Calculated properties

Sr3SSe2 (P-3m1) was studied in r²SCAN, where its bulk modulus equals 47 GPa.

Within mTASK, tetragonal HfTiN2O (I4mm) (-1.6% (110) biaxial strain) is found to have a calculated E_g of 1.67 eV.

Within r²SCAN, Ca3GaO (Pm-3m) is found to have a heat of formation of -1.51 eV per atom.

2H-WTe2 (+2.4% (0001) biaxial strain) was studied in HSE, where its calculated smallest direct gap equals 1.078 eV.

Within rMS-RPBEl, tetragonal BaRuAs (P4/nmm) is found to have a DOS near E_F (about ±0.2 eV) of 0.650 states/eV per atom.

cubic NbIrTiAl (F-43m) was studied in HSE (remark: not the ground state), where its bulk modulus equals 196 GPa.

HfS (I41md) (-3% biaxial strain in the (001) plane) was studied in LDA, where its min. optical phonon freq. at Γ (imag. as negative) equals 133.0 1/cm.

Within GGA-PBEsol, orthorhombic Pd3Cu2Ge (Cmmm) is found to have a heat of formation of -0.31 eV per atom.

Within optPBE-vdW, tetragonal Ba3Ti2S6 (I4/mmm) is found to have an atomic volume of 26.0 Å3/atom.

Within r²SCAN, Tl2VF6 (Fm-3m) (-0.8% uniaxial strain along [111]) is found to have a total magnetic moment per atom of 0.11 μB per atom.

Within GGA-PBEsol, tetragonal HfSiO4 (P4/nbm) is found to have a total (electronic + ionic) dielectric constant of 16.3. In the lab, HfSiO4 (I41/amd) shows a static permittivity of 9.71 (powder, LCR meter at 1 MHz).

monoclinic Li3Au3H4F2 (Cm) was studied in r2SCAN+D3(BJ) (remark: doubtful: it includes the strain energy of another functional's geometry), where its ΔH_mix relative to LiAuH2 (R-3m) and LiAuF2 (R-3m) equals -55.94 meV atom⁻¹.

Within OFR2, CaAu3B (P-6m2) (remark: doubtful: it includes the strain energy of another functional's geometry) is found to have a heat of formation of -0.10 eV per atom.

rhombohedral ordered Hg0.25Zn0.75Te (R3m) was studied in WC, where its calculated smallest direct gap equals 0.239 eV.

CdZn3SeTe3 (Amm2) was studied in r²SCAN, where its hole conductivity effective mass (directional harmonic mean) equals 0.235 m₀.

Within LDA, orthorhombic Ga3AlP2As2 (Cmm2) is found to have an atomic volume of 21.2 Å3/atom.

Within GGA-PBEsol, trigonal Cu2AuSn2 (P3m1) (remark: without LO-TO splitting) is found to have a maximum zone-center phonon frequency (no LO-TO splitting) of 191 1/cm.

Within GGA-PBEsol, rhombohedral BaTiP2 (R-3m) is found to have a DOS near E_F (about ±0.2 eV) of 0.284 states/eV per atom, an average Fermi velocity of 5.030 10⁵ m/s, a shear modulus (VRH average) of 40.16 GPa, an E_VRH of 102.5 GPa, an elastic modulus C11 of 118.3 GPa and an elastic modulus C12 of 37.54 GPa.

orthorhombic Cs2Li2TiTe4 (C222) was studied in MACE-MPA-0 (machine-learned potential), where its heat of formation equals -1.04 eV per atom.

cubic Pd2AlSn3 (Pn-3m) was studied in HSE, where its heat of formation equals -0.50 eV per atom.

monoclinic NaAgF2 (P21/m) (+1% uniaxial strain parallel to [100]) was studied in DD-RSH-CAM, where its calculated smallest direct gap equals 6.144 eV.

rhombohedral ZrTaC2 (R-3m) was studied in rev-vdW-DF2, where its DOS near E_F (about ±0.2 eV) equals 0.283 states/eV per atom and its average Fermi velocity equals 7.285 10⁵ m/s.

tetragonal V3Al (P4/mmm) (-2.4% (100) biaxial strain) was studied in r²SCAN, where its atomic volume equals 13.4 Å3/atom.

Within HSEsol, monoclinic Ba2CoGe (Cm) (remark: doubtful) is found to have a total magnetic moment per atom of 0.48 μB per atom.